Simulation summary

* Sn₂SeTe(112̄0) (space group R3̄m), 8.6 Å slab: HSE06 hybrid DFT electron affinity 3.79 eV
* NbN (niobium mononitride) (space group I4₁md), (1 1 0) surface plane, 6.2 Å slab: DFT (PBEsol) VBM depth below vacuum 3.01 eV
* Pb4S2SeTe (space group C2/m), (100) surface, 7.0 Å film: DFT (PBEsol) electron affinity 4.85 eV
* SnSi₂(1 0 0) (space group C2/m), film thickness: 12.3 Å, termination: H: HSE06 hybrid DFT electron affinity 3.58 eV
* TaN (tantalum mononitride) (space group P6̄2m), (101̄0) surface plane, 12.1 Å slab: PET-OMAD-S (machine-learned potential) surface energy per unit area 2.49 J/m²
* Mo₂WSi₆(0 0 1) (space group C222), 19.7 Å slab: DFT (PBEsol) work function 4.27 eV
* Mg2Sn3O8 (space group P63mc), Li substituting for Mg (6-fold site), 1 in 4: mBJ total spin magnetic moment of the cell 1 Bohr magnetons, largest local spin magnetic moment μ_spin 0.157 Bohr magnetons
* BiSbSeTe2 (space group P21/m), sheet, 1 layer: PBE+D3(BJ) VBM depth below vacuum 5.11 eV
* Ti8C5 (space group R-3m), N substituting for C (site 3 of 3), 1 in 10: DFT (PBEsol) lattice parameter along the a axis 6.066 Å, c 14.65 Å, average bond length at the dopant site (6 nearest neighbors) 2.117 Å, ΔV_atom/V_atom -0.817 %
* MnP-type CrP (space group Pnma), (001) surface, 11.8 Å film: DFT (PBEsol) (remark: doubtful) surface energy per unit area 2.65 J/m²
* Cd₄TeSSe₂ (space group Pm): Stillinger-Weber (force field) V/N 28.4 Å³/atom
* alpha-quartz silicon dioxide(0001) (space group P3₁21), 9.1 Å slab: MACE-MPA-0 (machine-learned potential) surface energy per unit area 2.20 J/m² [expt.: SiO2 (quartz, P3121): mean surface energy 0.78 J/m² (powder)]
* Fe2AsI, sheet: HSE03 (remark: doubtful: this k-mesh is coarse for a metal) work function 5.33 eV
* NbSi₂ (niobium disilicide), film, in (0001) orientation,, thickness ~9 Å, Ta replacing the outermost Nb atoms: DFT-LDA work function 4.41 eV
* Sc₂O₃ (scandia) (space group C2/m), (1 0 0) surface plane, 11.3 Å slab: HSE06 hybrid DFT calculated smallest direct gap 5.481 eV [expt.: bulk Sc2O3 (cubic, Ia-3): band gap 6.0 eV]
* CSi3 (space group R3m), (11-20) surface, 5.0 Å film: DFT (PBEsol) density of electronic states g(E) within roughly 0.2 eV on either side of the Fermi level 0.355 states/eV per atom
* MoSi2-type AlAu2 (space group I4/mmm), (001) surface, 17.5 Å film: r2SCAN meta-GGA (remark: doubtful: it includes the strain energy of another functional's geometry) surface energy per unit area 1.33 J/m²
* WS₃ (tungsten trisulphide) (space group P4/ncc), two-dimensional crystal, 1 layer thick: PBE+D3(BJ) cleavage energy Ecl 0.40 J/m²
* VGaC₂ (space group R3m), neutral Vac_Ga, 28-atom host supercell, chemical potentials taken from the elemental phases: DFT (PBEsol) defect formation enthalpy ΔHf 5.80 eV
* Sn₃Sr₂BaO₉ (space group P3̄m1): rigid-ion Morse (force field) C44 92.20 GPa, maximum zone-centre vibrational frequency of the computational cell 828.9 1/cm, ν (Hill average) 0.251, longitudinal wave velocity of the polycrystalline aggregate 6.490 km s⁻¹, transverse wave speed cT in a polycrystalline solid 3.740 km s⁻¹, ΘD (elastic) 517.2 K
* CdO (space group P42/mnm): CHGNet 0.3.0 (machine-learned potential) V/N 17.7 Å³/atom [expt.: CdO (Fm-3m): volume 12.95 Å³/atom (diffraction)]
* InSc₃N₄ (space group C2/m), neutral V_Sc (site 2 of 4), 32-atom host supercell, chemical potentials taken from the elemental phases: r²SCAN+D3(BJ)-ATM (remark: doubtful: it includes the strain energy of another functional's geometry) defect formation enthalpy ΔHf 10.13 eV
* HAlO2 (space group Pa-3), (001) surface, 9.5 Å film: DFT (PBEsol) film thickness (nucleus to nucleus) 8.567 Å, shortest interatomic distance 1.009 Å
* YInAlN3 (space group P3m1), Zn substituting for Al, 1 in 9: DFT (PBE) substitution energy E_sub 3.15 eV
* Ni₃CoSi₈ (space group C2/m): DFT-LDA lattice parameter along the a axis 6.534 Å, lattice parameter b 3.767 Å, c 12.49 Å
* GeSi₃ (space group Cmcm): DFT (PBEsol) V/N 20.6 Å³/atom
* CdHgTe2 (space group Pmc21): Stillinger-Weber (force field) V/N 33.8 Å³/atom
* PdPtSi₂(1 0 0) (space group Pmn2₁), 7.1 Å slab: DFT (PBE) (remark: doubtful: it includes the strain energy of another functional's geometry) surface energy per unit area 1.47 J/m²
* NiCo₆Fe₂Si₃ (space group P3̄m1): PET-OMat-S (machine-learned potential) C44 57.59 GPa
* TaTiSi₄ (space group Amm2): r2SCAN meta-GGA ΔHf -0.41 eV per atom
* TlNi₂Se₂ (space group I4/mmm): DFT (PBEsol) V/N 19.1 Å³/atom [expt.: volume 20.28 Å³/atom (diffraction)]
* In₂Ni(1 0 1) (space group I4/mcm), 10.5 Å slab: DFT (PBEsol) (remark: doubtful) density of electronic states g(E) within roughly 0.2 eV on either side of the Fermi level 0.562 states/eV per atom